SiGe (Pmma) (-0.5% biaxial strain in the (001) plane) was studied in PBE, where its lowest q = 0 optical phonon frequency ν<sub>opt</sub> (minus sign if imaginary) equals 99.59 1/cm. Within PBEsol, HfN<sub>6</sub>Nb<sub>3</sub>Ti<sub>2</sub> (No. 12) (-1% [001] uniaxial strain) is found to have a V/N of 10 A^3/atom. In the lab, unstrained MoSi2 (I4/mmm) shows a highest zone-centre phonon of 440 cm⁻¹ (Raman scattering). Within PBEsol, β-MoSi2 (P6222) (+1.2% biaxial strain in the (0001) plane) (remark: without LO-TO splitting) is found to have an ω<sub>max</sub>(Γ) of 417 1/cm. Within r²SCAN, hcp Sn (No. 194) (under 3 GPa) is found to have an average DOS within approximately ±0.2 eV of the Fermi level of 0.467 states/eV per atom. Within PBE, a sheet of ordered Hf<sub>0.75</sub>Zr<sub>0.25</sub>Se<sub>2</sub> (uniaxial ε = +6% along the shortest lattice translation) is found to have a conduction-band effective mass of 0.36 m_0. Within PBEsol, SnSiO4 (C2221) (+1% biaxial strain in the (001) plane) is found to have a V/N of 16 A^3/atom. Within MACE-MPA-0 (machine-learned potential), Ge2SnTiO6 (R3m) is found to have a polycrystalline shear modulus in the Voigt-Reuss-Hill approximation of 23.28 GPa, an E<sub>Hill</sub> of 63.88 GPa, an elastic modulus C<sub>11</sub> of 172.2 GPa, an elastic modulus C<sub>12</sub> of 100.9 GPa, an elastic modulus C<sub>13</sub> of 38.80 GPa and an elastic modulus C<sub>33</sub> of 101.4 GPa. GeSiO4 (Cc) was studied in LDA (remark: doubtful: it includes the strain energy of another functional's geometry), where its energy per atom referenced to the Cm-ordered phase with 75% unlike pairs equals -4.723 meV/atom. Experiment gives SnTe (Fm-3m) a density of 6.15 g/cm³ (solid at the melting point) and a = 6.323 Å (powder XRD). Within PBEsol, rock-salt SnTe (Fm-3m) is found to have a ρ of 6.614 g/cm³, a mean nearest-neighbour distance of 3.139 Å, a length of lattice vector a of 6.277 Å and a Sn-site bond length averaged over the 6 nearest neighbours of 3.139 Å. When Al2CdS4 (I-4) at ambient pressure is measured, the volume is 22.82 Å³/atom (diffraction). defect chalcopyrite Al<sub>2</sub>CdS<sub>4</sub> (under 4 GPa) was studied in MACE-MPA-0 (machine-learned potential), where its V/N equals 21 A^3/atom. As<sub>6</sub>BInSc<sub>4</sub> (No. 156) was studied in PBEsol, where its direction-averaged hole mass m<sub>h</sub> (harmonic mean) equals 0.394 m_0. C<sub>6</sub>GeSi<sub>5</sub> (No. 156) was studied in LDA, where its conduction-band effective mass equals 0.45 m_0. Within HSE06@PBE, ordered Ge<sub>0.625</sub>Si<sub>0.375</sub> (No. 156) (biaxial ε<sub>∥</sub> = +0.5%, (0001) plane) is found to have a calculated smallest valence-to-conduction band gap at the same k-point of 0.860 eV. FeNi (No. 8) (biaxial ε<sub>∥</sub> = -1%, (001) plane) was studied in PET-OMat-S (machine-learned potential), where its elastic strain energy equals 1.660 meV/atom and its avg. in-plane stress (+ = tension) equals -2.409 GPa. Within MACE-MPA-0 (machine-learned potential), TeZn (No. 216) (biaxial ε<sub>∥</sub> = +3%, (001) plane) is found to have an elastic strain energy of 8.667 meV/atom and an avg. in-plane stress (+ = tension) of 1.514 GPa. SrCaZr2O6 (P4/mmm) was studied in PW91 (remark: doubtful: it includes the strain energy of another functional's geometry), where its heat of formation equals -3.3 eV per atom.